Calculated properties

LDA predicts that NaAu$_3$S$_2$ (Fd$\bar{3}$m, No. 227) (remark: doubtful: the cell is unstable against strain in DFT) has an elastic tensor component C$_{11}$ of 42.05 GPa, an elastic tensor component C$_{12}$ of 37.47 GPa and an elastic tensor component C$_{44}$ of -13.25 GPa. MACE-MPA-0 (machine-learned potential) gives RuPdGe (P4/nmm, No. 129) an elastic tensor component C$_{11}$ of 158.8 GPa, an elastic tensor component C$_{12}$ of 106.8 GPa, an elastic tensor component C$_{13}$ of 109.2 GPa, an elastic tensor component C$_{33}$ of 235.7 GPa and an elastic tensor component C$_{44}$ of -20.03 GPa. MACE-MPA-0 (machine-learned potential) gives Al$_3$Ge (P6$_3$/mmc, No. 194) an elastic tensor component C$_{11}$ of 83.84 GPa, an elastic tensor component C$_{12}$ of 56.97 GPa, an elastic tensor component C$_{13}$ of 46.82 GPa, an elastic tensor component C$_{33}$ of 72.73 GPa and an elastic tensor component C$_{44}$ of -1.18 GPa. SevenNet-0 (machine-learned potential) predicts that NbZr$_2$TiO$_8$ (I$\bar{4}$, No. 82) has an elastic tensor component C$_{11}$ of -66.54 GPa, an elastic tensor component C$_{12}$ of 458.7 GPa, an elastic tensor component C$_{13}$ of 76.80 GPa, an elastic tensor component C$_{33}$ of 224.5 GPa and an elastic tensor component C$_{44}$ of 16.51 GPa. EAM (force field) predicts that Pd (I4/mmm) (remark: doubtful: the cell is unstable against strain in DFT) has an elastic tensor component C$_{11}$ of 179.6 GPa, an elastic tensor component C$_{12}$ of 202.9 GPa, an elastic tensor component C$_{13}$ of 164.8 GPa, an elastic tensor component C$_{33}$ of 201.2 GPa and an elastic tensor component C$_{44}$ of 64.52 GPa. EAM (force field) gives CoAg (Pm$\bar{3}$m, No. 221) an elastic tensor component C$_{11}$ of 107.4 GPa, an elastic tensor component C$_{12}$ of 133.7 GPa and an elastic tensor component C$_{44}$ of 73.10 GPa. SevenNet-0 (machine-learned potential) gives CoRuCu$_4$ (P4/mmm, No. 123) (remark: doubtful: it relaxed to a cell whose proportions differ from the given one's by over 8%) an elastic tensor component C$_{11}$ of 99.85 GPa, an elastic tensor component C$_{12}$ of 179.9 GPa, an elastic tensor component C$_{13}$ of 119.2 GPa, an elastic tensor component C$_{33}$ of 183.6 GPa and an elastic tensor component C$_{44}$ of 41.52 GPa. MACE-MPA-0 (machine-learned potential) predicts that LaScO$_3$ (P3m1, No. 156) (remark: doubtful: the cell is unstable against strain in DFT) has an elastic tensor component C$_{11}$ of 152.1 GPa, an elastic tensor component C$_{12}$ of 132.8 GPa, an elastic tensor component C$_{13}$ of 62.02 GPa, an elastic tensor component C$_{33}$ of 117.5 GPa and an elastic tensor component C$_{44}$ of 45.17 GPa. SevenNet-l3i5 (machine-learned potential) predicts that BaAl2TiO6 (P4/mmm) has an elastic tensor component C$_{11}$ of 262.0 GPa, an elastic tensor component C$_{12}$ of 177.3 GPa, an elastic tensor component C$_{13}$ of 102.6 GPa, an elastic tensor component C$_{33}$ of 349.4 GPa and an elastic tensor component C$_{44}$ of -137.3 GPa. PET-MAD-S 1.6 (machine-learned potential) gives Li5As (R32) an elastic tensor component C$_{11}$ of 21.39 GPa, an elastic tensor component C$_{12}$ of 27.40 GPa, an elastic tensor component C$_{13}$ of 15.50 GPa, an elastic tensor component C$_{33}$ of 46.09 GPa and an elastic tensor component C$_{44}$ of 11.30 GPa. PET-OMAD-S (machine-learned potential) predicts that Si5C4Ge (P3m1) has an elastic tensor component C$_{11}$ of 325.5 GPa, an elastic tensor component C$_{12}$ of 99.97 GPa, an elastic tensor component C$_{13}$ of 17.06 GPa, an elastic tensor component C$_{33}$ of 149.5 GPa and an elastic tensor component C$_{44}$ of -495.1 GPa. LDA gives HfC (Fm$\bar{3}$m, No. 225) (on the lattice of NbC) (remark: doubtful) an elastic tensor component C$_{11}$ of 886.1 GPa, a Poisson's ratio (Voigt–Reuss–Hill average) of 0.244 and a longitudinal sound velocity v$_l$ (polycrystalline) of 7.100 km/s. Experimentally, unstrained HfC (Fm-3m) has a C11 of 500 GPa. Experimentally, unstrained HfC (cubic, Fm-3m) has a Poisson's ratio of 0.18. PET-OMat-S (machine-learned potential) gives PtNiSi (F$\bar{4}$3m, No. 216) an elastic tensor component C$_{11}$ of 163.2 GPa, an elastic tensor component C$_{12}$ of 175.3 GPa and an elastic tensor component C$_{44}$ of -34.65 GPa. PBE+D3(BJ) predicts that AgSbBr$_4$ (P3m1, No. 156) (remark: doubtful: the cell is unstable against strain in DFT) has an elastic tensor component C$_{11}$ of 16.75 GPa, an elastic tensor component C$_{12}$ of 30.36 GPa, an elastic tensor component C$_{13}$ of 5.60 GPa, an elastic tensor component C$_{33}$ of 12.38 GPa and an elastic tensor component C$_{44}$ of 2.42 GPa. GGA-PBEsol gives CoPt (Pm$\bar{3}$m, No. 221) (remark: doubtful: the cell is unstable against strain in DFT) an elastic tensor component C$_{11}$ of 129.7 GPa, an elastic tensor component C$_{12}$ of 299.0 GPa and an elastic tensor component C$_{44}$ of 143.6 GPa. PET-OMAD-S (machine-learned potential) gives CdPdAl$_2$ (Fm$\bar{3}$m, No. 225) (remark: doubtful: the cell is unstable against strain in DFT) an elastic tensor component C$_{11}$ of 68.87 GPa, an elastic tensor component C$_{12}$ of 114.5 GPa and an elastic tensor component C$_{44}$ of 16.98 GPa. MACE-MPA-0 (machine-learned potential) gives AgSn (Pm$\bar{3}$m, No. 221) an elastic tensor component C$_{11}$ of 43.28 GPa, an elastic tensor component C$_{12}$ of 51.34 GPa and an elastic tensor component C$_{44}$ of 5.63 GPa. PET-OMat-S (machine-learned potential) gives Co$_2$InGe (Fm$\bar{3}$m, No. 225) an elastic tensor component C$_{11}$ of 198.5 GPa, an elastic tensor component C$_{12}$ of 103.8 GPa and an elastic tensor component C$_{44}$ of -6.32 GPa. PET-OMat-S (machine-learned potential) gives Ag3Pd3GaSb (R3m) an elastic tensor component C$_{11}$ of 138.9 GPa, an elastic tensor component C$_{12}$ of 109.7 GPa, an elastic tensor component C$_{13}$ of 73.66 GPa, an elastic tensor component C$_{33}$ of 163.2 GPa and an elastic tensor component C$_{44}$ of 8.53 GPa. PET-OMAD-S (machine-learned potential) gives GeZrN$_2$ (P$\bar{6}$m2, No. 187) an elastic tensor component C$_{11}$ of 73.77 GPa, an elastic tensor component C$_{12}$ of 285.8 GPa, an elastic tensor component C$_{13}$ of 39.64 GPa, an elastic tensor component C$_{33}$ of 275.4 GPa and an elastic tensor component C$_{44}$ of 44.47 GPa. PET-MAD-S 1.6 (machine-learned potential) predicts that In (Im-3m) (started as I4/mmm) has an elastic tensor component C$_{11}$ of 28.27 GPa, an elastic tensor component C$_{12}$ of 37.73 GPa, an elastic tensor component C$_{44}$ of 3.82 GPa and an E − E$_{bcc}$ of 0.00 meV atom⁻¹. PBE+D3(BJ) gives Ge$_2$CO$_2$ (I$\bar{4}$m2, No. 119) an elastic tensor component C$_{11}$ of 317.8 GPa, an elastic tensor component C$_{12}$ of 2.19 GPa, an elastic tensor component C$_{13}$ of 32.13 GPa and an elastic tensor component C$_{33}$ of 40.62 GPa. PET-OMAD-S (machine-learned potential) predicts that Ni$_2$NBr (P$\bar{4}$m2, No. 115) has an elastic tensor component C$_{11}$ of 44.58 GPa, an elastic tensor component C$_{12}$ of 163.3 GPa, an elastic tensor component C$_{13}$ of 69.01 GPa, an elastic tensor component C$_{33}$ of 170.0 GPa and an elastic tensor component C$_{44}$ of 16.84 GPa. PET-OMAD-S (machine-learned potential) predicts that Re2Pb (I4/mmm) (remark: doubtful: the cell is unstable against strain in DFT) has an elastic tensor component C$_{11}$ of 296.2 GPa, an elastic tensor component C$_{12}$ of 112.5 GPa, an elastic tensor component C$_{13}$ of 87.91 GPa, an elastic tensor component C$_{33}$ of 171.6 GPa and an elastic tensor component C$_{44}$ of -22.30 GPa. MACE-MPA-0 (machine-learned potential) predicts that B2 TiRh (Pm$\bar{3}$m, No. 221) (remark: doubtful: the cell is unstable against strain in DFT) has an elastic tensor component C$_{11}$ of 137.9 GPa, an elastic tensor component C$_{12}$ of 170.2 GPa and an elastic tensor component C$_{44}$ of 46.40 GPa. rigid-ion Morse (force field) gives 3R-CuAlO$_2$ an elastic tensor component C$_{11}$ of 288.9 GPa, an elastic tensor component C$_{12}$ of 107.0 GPa, an elastic tensor component C$_{13}$ of 52.41 GPa, an elastic tensor component C$_{33}$ of 779.7 GPa and an elastic tensor component C$_{44}$ of -28.67 GPa. PET-OMat-S (machine-learned potential) predicts that LaAgNi (P$\bar{6}$m2, No. 187) has an elastic tensor component C$_{11}$ of 80.40 GPa, an elastic tensor component C$_{12}$ of 95.93 GPa, an elastic tensor component C$_{13}$ of 49.83 GPa, an elastic tensor component C$_{33}$ of 68.46 GPa and an elastic tensor component C$_{44}$ of 19.60 GPa. GGA-PBE predicts that Co$_2$RuSi (Fm$\bar{3}$m, No. 225) (remark: doubtful: the cell is unstable against strain in DFT) has an elastic tensor component C$_{11}$ of 168.8 GPa, an elastic tensor component C$_{12}$ of 236.5 GPa and an elastic tensor component C$_{44}$ of 67.19 GPa. PET-OMat-S (machine-learned potential) predicts that RbCuCrN$_2$ (P$\bar{4}$m2, No. 115) has an elastic tensor component C$_{11}$ of 116.7 GPa, an elastic tensor component C$_{12}$ of 42.45 GPa, an elastic tensor component C$_{13}$ of 24.67 GPa, an elastic tensor component C$_{33}$ of 111.4 GPa and an elastic tensor component C$_{44}$ of -11.94 GPa. GGA-PBEsol predicts that SbGaAs$_2$ (R3m, No. 160) (remark: doubtful: the cell is unstable against strain in DFT) has an elastic tensor component C$_{11}$ of 77.40 GPa, an elastic tensor component C$_{12}$ of 29.76 GPa, an elastic tensor component C$_{13}$ of 12.77 GPa, an elastic tensor component C$_{33}$ of 47.26 GPa and an elastic tensor component C$_{44}$ of -23.01 GPa. EAM (force field) predicts that Cu$_4$CoPtNi$_2$ (P4mm, No. 99) (remark: doubtful: it relaxed to a cell whose proportions differ from the given one's by over 8%) has an elastic tensor component C$_{11}$ of 102.3 GPa, an elastic tensor component C$_{12}$ of 152.3 GPa, an elastic tensor component C$_{13}$ of 115.7 GPa, an elastic tensor component C$_{33}$ of 163.0 GPa and an elastic tensor component C$_{44}$ of 78.48 GPa. SevenNet-l3i5 (machine-learned potential) gives GeZnO2 (P3m1) (remark: doubtful: it relaxed to a cell whose proportions differ from the given one's by over 8%) an elastic tensor component C$_{11}$ of 132.7 GPa, an elastic tensor component C$_{12}$ of 93.61 GPa, an elastic tensor component C$_{13}$ of 32.15 GPa, an elastic tensor component C$_{33}$ of 65.08 GPa and an elastic tensor component C$_{44}$ of -8.17 GPa.